Ti6ZnIn (Pm-3) / DFT (r2SCAN) / bulk modulus: 108 GPa
Sr3WO6 (P21/c) / DFT (r2SCAN) / bulk modulus: 117 GPa
hafnium rhodium carbide (Hf₃Rh₂C₂) (P3̄m1) / DFT (r2SCAN) / bulk modulus: 198 GPa
GeS₄Zn₂ (I4̄2m) / DFT (r2SCAN) / bulk modulus: 48 GPa
C40 NbSi₂ / DFT (r2SCAN) / bulk modulus: 184 GPa; vs observed: bulk modulus 191.5 GPa (single crystal, resonant ultrasound spectroscopy)
C54 Si₂Ti (Fddd) / DFT (r2SCAN) / bulk modulus: 149 GPa; vs observed: bulk modulus 148.9 GPa (single crystal, Hill average of Nakamura's measured elastic constants)
trirutile-type NiO₆Sb₂ / DFT (r2SCAN) / bulk modulus: 203 GPa
BaS₃Si (P2₁/c) / r²SCAN+rVV10 / bulk modulus: 32 GPa
AsMo₂P₃ (Cm) / DFT (r2SCAN) / bulk modulus: 174 GPa
nickel platinum silicide (Ni₇PtSi₈) (P1̄) / DFT (r2SCAN) / bulk modulus: 182 GPa
platinum hafnium silicide (Pt₂HfSi) (Cmcm) / DFT (r2SCAN) / bulk modulus: 223 GPa
wurtzite-derived Mg₂N₃Sb (Cmc2₁) / DFT (r2SCAN) / bulk modulus: 125 GPa